In the lab, ScF3 (Pm-3m) shows a highest zone-centre phonon of 520 cm⁻¹ (powder, infrared absorption band).
Task: estimate the CHGNet 0.3.0+D3(BJ) (machine-learned potential) result for cubic ScF3 (remark: without LO-TO splitting).
Answer: maximum zone-center phonon frequency (no LO-TO splitting) 370 cm⁻¹

Q: What does PET-OMat-S+D3(BJ) (machine-learned potential) give for TiSnS3Se in P3m1, No. 156 (remark: without LO-TO splitting)?
A: The maximum zone-center phonon frequency (no LO-TO splitting) is 367 cm⁻¹.

Task: estimate the GGA-PBE result for Li6ZnO4 in P42/nmc, No. 137 (+1.5% biaxial strain parallel to (001), zero out-of-plane strain) (remark: without LO-TO splitting).
Answer: maximum zone-center phonon frequency (no LO-TO splitting) 655 cm⁻¹

Q: What does PET-OMat-S+D3(BJ) (machine-learned potential) give for MoSeTe in P-6m2, No. 187 (remark: without LO-TO splitting)?
A: The maximum zone-center phonon frequency (no LO-TO splitting) is 337 cm⁻¹.

Task: estimate the GFN1-xTB (tight binding) result for ordered InP0.5As0.5 in P-4m2, No. 115 (remark: without LO-TO splitting).
Answer: maximum zone-center phonon frequency (no LO-TO splitting) 327 cm⁻¹

Q: What does PET-OMat-S (machine-learned potential) give for Ti3VO6 in Pm, No. 6 (remark: doubtful: it relaxed to a cell whose proportions differ from the given one's by over 8%; without LO-TO splitting)?
A: The maximum zone-center phonon frequency (no LO-TO splitting) is 603 cm⁻¹.

Q: What does MACE-MPA-0 (machine-learned potential) give for LiGaS2 in R3m, No. 160 (remark: without LO-TO splitting)?
A: The maximum zone-center phonon frequency (no LO-TO splitting) is 410 cm⁻¹.

Q: What does PET-OMat-S (machine-learned potential) give for AlBi2FeO6 in R3 (remark: without LO-TO splitting)?
A: The maximum zone-center phonon frequency (no LO-TO splitting) is 666 cm⁻¹.